Computed values

At the PBE level, tetragonal YNbF8 in P4_2/mmc shows a net magnetic moment μ of 0.00 μ_B/atom.

According to r2SCAN, orthorhombic V2O(BO3) in Pnma has an E_form of -2.57 eV/atom.

At the r2SCAN+rVV10 level, orthorhombic K4CrAgP2 in Pmma shows an E_form of -0.34 eV/atom.

In the lab, KAsO3 (P21/c) shows a volume of 17.39 Å³/atom (300 K, diffraction). According to the learned potential PET-MAD, at its own relaxed structure and not DFT's, rhombohedral KAsO3 in R-3 has an equilibrium volume predicted by a machine-learned interatomic potential of 17.10 Å³ per atom, a MLIP formation energy (MLIP-relaxed structures) of -1.640 eV/atom and a machine-learned force field energy above the hull of competing phases at MLFF-optimised geometries of 33 meV/atom.